MgLaRhGe2 (I-4m2), Sr substituting for La, 1 in 5; AM05+SOC (remark: doubtful: it includes the strain energy of another functional's geometry); substitution energy E_sub: 1.16 eV
Zr2TiNb2N5 (I4mm), O_N (next to 2 Nb and 4 Zr), 1 in 25; MACE-MPA-0 (machine-learned potential); substitution energy E_sub: -1.45 eV
Li4SnO4 (Cmcm); rigid-ion Morse (force field); compression modulus: 96 GPa
RhPt2 (I41/amd), (001) surface, 11.6 Å film; HISS; calculated band gap Eg: 0.00 eV
beta1-Cu3Al (Fm-3m); HSE06 hybrid DFT; N(E) within ~0.4 eV of EF: 0.226 states/eV per atom
ScZrPd6 (P4/mmm); r2SCAN meta-GGA (remark: doubtful: the average over energy may be far from the value at the Fermi level itself, and can even change the other way); N(E) within ~0.4 eV of EF: 0.289 states/eV per atom
V2MoMn (Fm-3m); DFT (PBEsol); heat of formation: -0.19 eV/atom
(001)-oriented B1 InSe surface, 11.6 Å film; TASK (remark: doubtful); WF: 4.02 eV; vs lab value: InSe (R3m): work function = 4.5 eV ((001) face, XPS secondary-electron cutoff)
Ca2V2O7 (C2/m), (110) surface, 16.7 Å film; DFT (PBEsol); surface formation energy: 0.54 J m⁻²
HoBi2O4Cl (P4/mmm), Sc_Ho, 1 in 4; HSE06 hybrid DFT; calculated energy separation between the highest filled and lowest empty states: 2.482 eV; M_tot per cell: 12 Bohr magnetons; maximum site-projected spin moment: 3.961 Bohr magnetons
SnSb2Te4 (R-3m), Pb substituting for Sn, 1 in 4; r2SCAN+rVV10; substitution energy E_sub: -0.32 eV
(10-10)-oriented Ca3AgGa3Sn2 surface (P-62m), 6.3 Å film; MACE-MPA-0 (machine-learned potential); surface formation energy: 0.70 J m⁻²
Ti4GaC3 (P6_3/mmc); HSE06 hybrid DFT; N(E) within ~0.4 eV of EF: 0.191 states/eV per atom
MgPd5Al4 (P4/mmm), (110) surface, 4.3 Å film; PET-MAD-S 1.6 (machine-learned potential); surface formation energy: 1.40 J m⁻²
(010)-oriented Ba3In2Bi4 surface (C2/m), 7.4 Å film; r2SCAN meta-GGA; surface formation energy: 0.50 J m⁻²
NaHgPbSb (F-43m); vdW-DF3-opt2; isotropic shear modulus μ (Hill approximation): 9.58 GPa; VRH Young's modulus: 26.40 GPa; stiffness matrix element C11: 50.65 GPa; stiffness matrix element C12: 28.52 GPa; stiffness matrix element C44: 8.71 GPa
RuRh2Pt6 (C2/m), (010) surface, 7.7 Å film; HSE03 (remark: doubtful: it includes the strain energy of another functional's geometry); surface formation energy: 2.29 J m⁻²
(010)-oriented CuSnSbSe3 surface (P2_1/m), 10.0 Å film; r2SCAN meta-GGA; electron affinity: 4.32 eV
ScHf2NiCu2Al3 (Amm2); r2SCAN+rVV10 (remark: doubtful: it includes the strain energy of another functional's geometry); heat of formation: -0.54 eV/atom
(100)-oriented Hf2NiZnN surface (P4/nmm), 13.6 Å film; r2SCAN meta-GGA; WF: 3.78 eV
Ni5Ga4Al (P4/mmm), (110) surface, 8.2 Å film; HSE12s; calculated band gap Eg: 0.00 eV
(001)-oriented Pt2Ni surface (I4_1/amd), 17.1 Å film; MEAM (force field); surface formation energy: 2.15 J m⁻²
Pt2Si (I4/mmm), Cu_Si, 1 in 8; MACE-MPA-0 (machine-learned potential) (remark: doubtful: the cell's symmetry or starting geometry may have kept it from a lower structure); substitution energy E_sub: 2.00 eV
(001)-oriented Np surface (Pnma), 3.5 Å film; HSE06 hybrid DFT; calculated band gap Eg: 0.00 eV; vs lab value: bulk Np (Pnma): band gap = 0 eV (a metal, no gap)